DFT results

Crystal & Symmetry & Case & Method & Remark & Result & expt. \\
\hline
K2NiF4-type Ca₂GeO₄ & - & - & SevenNet-l3i5 (machine-learned potential) & - & cell volume per atom 12.1 A^3/atom & Ca2GeO4 (Pnma): volume 14.46 Å³/atom (295 K, diffraction) \\
BaPtAuBi₂ & - & (100) slab, approximately 10 Å thick, indexed in the ordered unit cell, with Sb on the outermost Bi sites & HSE12 & - & mean density of states in a window of roughly ±0.2 eV centred on EF 0.298 states/eV per atom & - \\
SrMg2Pt & R3m & (11-20) surface, 13.8 Å film & DFT-LDA & - & work function 3.27 eV & - \\
Cu2CdSiS2Se2 & C2 & Bi substituting for Cd, 1 in 4 & r2SCAN+D3(BJ)-ATM & doubtful: it includes the strain energy of another functional's geometry & substitution energy 2.32 eV & - \\
TaWN(112̄0) slab & P3m1 & 6.1 Å thick film & r²SCAN & - & work function 3.64 eV & - \\
BaAu₅(101̄0) slab & P6/mmm & 8.0 Å thick film & r2SCAN+rVV10 & - & mean density of states in a window of roughly ±0.2 eV centred on EF 0.608 states/eV per atom & - \\
Mg4AlSn & P4/mmm & (101) surface, 7.7 Å film & vdW-DF-C09 & - & calculated electronic band gap 0.00 eV & - \\
Ag₃AuAl₄O₈ & Imm2 & - & AM05 & doubtful: it includes the strain energy of another functional's geometry & formation enthalpy -1.93 eV/atom & - \\
AgInS2 & Pna21 & (100) surface, 3.5 Å film & r²SCAN & - & specific surface energy 0.36 J m-2 & - \\
ZrTi₃C₃N & R3m & neutral vacant C site (site 1 of 3), 32-atom simulation cell & r²SCAN & - & mean density of states in a window of roughly ±0.4 eV centred on EF 0.243 states/eV per atom & - \\
PtZn3 & Pm-3m & - & MGGAC & - & mean density of states in a window of roughly ±0.4 eV centred on EF 0.270 states/eV per atom & - \\
Ti₃Si₅C₈ & P3m1 & P dopant on a Si site (site 1 of 5), dopant: P, 20% & GGA-PBEsol & doubtful & cell spin magnetic moment 0.163 Bohr magnetons; largest atomic spin magnetic moment 0.044 Bohr magnetons & - \\
SnInSbTe₄ & R3m & ultrathin sheet, 2 layers thick & HSE & doubtful & electron affinity 5.15 eV & - \\
SrCrO4 & I41/a & V substituting for Cr, 1 in 4 & r2SCAN+rVV10 & - & substitution energy -0.11 eV & - \\
RuSn2 & I4/mcm & (100) surface, 12.7 Å film & GGA-PBEsol & - & specific surface energy 1.30 J m-2 & - \\
Ga2BiSbO8 & Cmmm & - & HSE & doubtful & calculated largest spacing between adjacent energy levels near the Fermi level 1.645 eV & - \\
TeSO₄ & Ima2 & - & r²SCAN & - & formation enthalpy -1.12 eV/atom & - \\
Ti₂Bi(100) slab & I4/mmm & 8.1 Å thick film & HSE & doubtful: the cells may differ in a second way, such as a distortion that only some of them made, so their differences needn't come from the stated change & work function 4.03 eV & - \\
orthorhombic antiperovskite Sr₃SiO(001) slab & - & 7.0 Å thick film & r2SCAN+D4 & - & valence band maximum below the vacuum level 1.99 eV & - \\
Y₃ZnN(100) slab & Cmcm & 5.3 Å thick film & DFT-LDA & - & calculated electronic band gap 0.00 eV & - \\
Mg₃S₂Se & Immm & P dopant on a S site, site fraction 1/18 & r2SCAN+D3(BJ)-ATM & - & cell spin magnetic moment 1 Bohr magnetons; largest atomic spin magnetic moment 0.410 Bohr magnetons & - \\
YScIrZn & F-43m & - & GGA-PBEsol & - & formation enthalpy -0.61 eV/atom & - \\
Sc₄AgZn₂Al & R3̄m & - & r²SCAN & - & cell volume per atom 19.1 A^3/atom & - \\
BaMgO₂ & P4/nmm & - & r2SCAN+D4 & doubtful & harmonic mean of the directional hole effective masses 1.547 m₀ & - \\
K₂TlVSe₄(001) slab & I4̄2m & 11.4 Å thick film & r²SCAN & - & specific surface energy 0.21 J m-2 & - \\
In₅GaNAs₅ & P1 & Cd dopant on an In site (site 5 of 5), site fraction 1/10 & r²SCAN & - & calculated HOMO-LUMO energy gap ΔEHL 0.000 eV & - \\
VO₂(010) slab & P1̄ & 15.0 Å thick film & MACE-MPA-0 (machine-learned potential) & - & specific surface energy 0.55 J m-2 & - \\
B3AlNAs3 & Amm2 & - & vdW-DF3-opt2 & doubtful: it includes the strain energy of another functional's geometry & formation enthalpy -0.16 eV/atom & - \\
Os5Ru4As6 & R3 & - & r²SCAN & - & cell volume per atom 15.4 A^3/atom & - \\
VZn₇ & Fm3̄m & Hg dopant on a Zn site (next to 12 Zn), site fraction 1/28 & r²SCAN & doubtful & lattice constant a 7.747 Å; mean dopant–neighbour distance over the 12 closest atoms 2.802 Å; change in cell volume per atom 4.282 % & - \\
Sn3AsTe2 & C2/m & (001) surface, 19.7 Å film & HSE & doubtful: it includes the strain energy of another functional's geometry & specific surface energy 0.18 J m-2 & - \\
NiCu & Pnma & (100) surface, 10.5 Å film & HSEsol & doubtful & degree of spin polarisation around EF -21.68 % & - \\